Calculated properties

crystal; space group; system; functional; remark; me* [m_e]; experiment
BTe; Fmm2; +3.38% shear strain between [010] and [100]; DFT-LDA; doubtful; 0.36; -
ordered In0.5Ga0.5P; P3m1, trigonal; +3% (0001) biaxial strain, out-of-plane dimension fixed; GGA-PBEsol; doubtful: the gap is so narrow that the bands may be inverted; 0.14; In0.5Ga0.5P (alloy, F-43m): electron mass 0.092 m_e (film, optically detected cyclotron resonance)
Lu6TeO12; R-3, rhombohedral; -; HLE16; -; 1.26; -
bismuth orthoniobate; Cmc2_1, orthorhombic; -; r²SCAN; -; 0.90; -
AuAlSe2; I-42d; on the lattice of AgAlSe2; HSE; -; 0.11; -
cadmium metagermanate; R-3c, rhombohedral; -; r2SCAN+D3(BJ); -; 0.21; -
Ge2SeTe; -; sheet, +3% uniaxial strain along a shortest lattice vector, other dimensions held; HSE12s; -; 0.11; -
orthorhombic germanium(II) sulfide; Pnma, orthorhombic; sheared by +3.6% between the [100] and [010] axes; optB88-vdW; doubtful: the differences between the cells may be largely numerical noise or rounding; 0.29; -
SrPS4; P-1; -; GGA-PBEsol; doubtful; 1.72; -
LiAlSnPbO6; R3, rhombohedral; -; mBEEF; -; 0.33; -
Sc2CF2; R-3m; +0.75% shear strain between [11-20] and [0001]; r2SCAN+D3(BJ); doubtful: the result may have an error that comes from the set-up or the analysis; 0.68; -
magnesium carbodiimide; R-3m, rhombohedral; under uniaxial strain of -3% in the [0001] direction; rev-vdW-DF2; -; 0.97; -